First-principles data

Crystal; Space group; Case; expt.; Theory; Remark; Result
NbC; F-43m, No. 216; -; NbC (phase not stated): band gap 0 eV (a metal, no gap); LDA+SOC; -; calculated band-gap energy 0.00 eV
Ag2PbO2; C2/c, No. 15; under biaxial strain of +1.5% in the (001) plane; -; vdW-DF-cx; -; "energy relative to the unstrained structure 0.915 meV per atom; average in-plane stress (σ_xx + σ_yy)/2 (tensile > 0) 0.587 GPa"
KLaZr2O6; Pmm2, No. 25; -; -; r2SCAN; doubtful: it includes the strain energy of another functional's geometry; formation energy -3.54 eV per atom
Li2IrO3; C2/m, No. 12; +3% uniaxial strain parallel to [001]; -; vdW-DF-cx; -; mean atomic volume 13.1 Å³/atom
OsSi; Pm-3m; -; OsSi (P213): formation enthalpy -65.2 kJ/mol (298 K); PBEsol; -; formation energy -0.42 eV per atom
LaSn2; Cmce, No. 64; -; -; MACE-MPA-0 (machine-learned potential); without LO-TO splitting; highest phonon wavenumber at q = 0 (without LO–TO splitting) 130 cm-1
Hf3Co3Ge2Si; P-62m, No. 189; -; -; PET-OMat-S (machine-learned potential); -; "shear modulus (VRH average) 81.38 GPa; E_Hill 210.4 GPa; C11 245.3 GPa; C12 113.1 GPa; C13 133.7 GPa; C33 278.5 GPa"
Ga2SeS; R3m, No. 160; -; -; PET-OMat-S+D3(BJ) (machine-learned potential); -; formation energy -0.63 eV per atom
TaWC2; R-3m, No. 166; +1.6% uniaxial strain parallel to [1-100]; -; PBEsol; -; ⟨ε_⊥⟩ -0.445 %
EuBi2S4; Pnma, No. 62; -; -; PBE+U; -; maximum local spin moment 6.730 μ_B
SnGeS4; Cmmm, No. 65; -; -; PBEsol; doubtful: it includes the strain energy of another functional's geometry; formation energy -0.16 eV per atom
Ge2Sc2Te5; P-3m1, No. 164; +3% uniaxial deformation along [1-100], cell otherwise fixed; -; LDA; doubtful; CBM effective mass 0.50 m_0
γ-Si3N4; Fd-3m, No. 227; -; band gap 4.85 eV (powder, soft X-ray emission and absorption); RPBE; -; calculated E_g^dir 3.309 eV
Pt4Pd; C2/m, No. 12; under biaxial strain of -0.5% in the (001) plane; -; EAM (force field); -; mean atomic volume 14.9 Å³/atom
Ag3Cd; P63/mmc; -1.5% uniaxial strain along [0001]; -; PBE; -; mean atomic volume 18.1 Å³/atom
CoPtB2; Amm2, No. 38; -; -; PBE; -; formation energy -0.10 eV per atom